HSE06 gives Mn3O4F2 in P21/c a theoretical band gap of 1.07 eV.
HSE06 gives cesium chromium vanadium selenide (CsCr4VSe8) in P-1 a theoretical band gap of 1.03 eV.
HSE06 gives Cs2US2Cl2 in I4/mmm a theoretical band gap of 2.49 eV.
GW (G₀W₀@r²SCAN) gives kesterite Ag2ZnSnTe4 a theoretical band gap of 0.97 eV.
r²SCAN+U predicts that barium lanthanum titanium oxide (BaLa3Ti4O12) in P1 has a theoretical band gap of 0.75 eV.
GW (G₀W₀@r²SCAN) predicts that ordered Mg0.125Zn0.875O in P3m1 has a theoretical band gap of 3.51 eV.
GW (G₀W₀@r²SCAN) gives PbB2O3F2 in P31m a theoretical band gap of 8.22 eV.
HSE06 gives AuNb4P2S20 in C2/c a theoretical band gap of 0.32 eV.
GW (G₀W₀@r²SCAN) gives AgIn3P2Se2 in P-4m2 a theoretical band gap of 1.04 eV.
HSE06 predicts that P3Te2O12 in R-3 has a theoretical band gap of 1.32 eV.
GW (G₀W₀@r²SCAN) gives silver mercury oxide (Ag2HgO2) in P43212 a theoretical band gap of 1.43 eV.
HSE06 predicts that potassium sodium rhodium oxide (K3NaRh2O6) in C2/m has a theoretical band gap of 0.97 eV.
r²SCAN+rVV10 predicts that Ba6Au2I3Br in C2/m has a theoretical band gap of 0.18 eV.
GW (G₀W₀@r²SCAN) predicts that lanthanum copper antimonide (La3Cu3Sb4) in I-43d has a theoretical band gap of 0.56 eV.
HSE06 gives silver magnesium fluoride (Ag3Mg4F12) in Im-3 a theoretical band gap of 0.11 eV.
G₀W₀@r²SCAN, plus r²SCAN's shift by spin-orbit coupling gives Sr4V2O4(Se2O5)(SeO3)4 in Fdd2 (on the r2SCAN structure) a theoretical band gap of 5.08 eV. Measurements on it find a band gap of 2.66 eV (powder, UV-vis diffuse reflectance).
G₀W₀@r²SCAN gives pyrite-type PtAs2 (on the r2SCAN structure) a theoretical band gap of 0.48 eV. When PtAs2 (Pa-3) is measured, the band gap is 0.8 eV (polycrystal, thermal gap, approximate, sintered sample, from 700-1000 K data, resistivity vs temperature).
MS2 gives orthorhombic SnSe in Pnma a theoretical band gap of 0.53 eV. As measured, SnSe (Pnma) has a band gap of 0.9 eV (orthorhombic GeS type).
HSE06 gives Fr2FeCl6 in Fm-3m a theoretical band gap of 0.26 eV.
HSE06 gives rubidium protactinium sulfide (RbPa2S5) in Immm a theoretical band gap of 0.86 eV.
HSE06 predicts that Cs2Y7CBr18 in R-3 has a theoretical band gap of 0.35 eV.
HSE06 gives MnCr2SbO8 in Cmmm a theoretical band gap of 0.44 eV.
HSE06 gives Ba2CmTiO6 in Fm-3m a theoretical band gap of 0.50 eV.
r2SCAN gives CeYCu2O2Se2 in P4mm a theoretical band gap of 0.36 eV.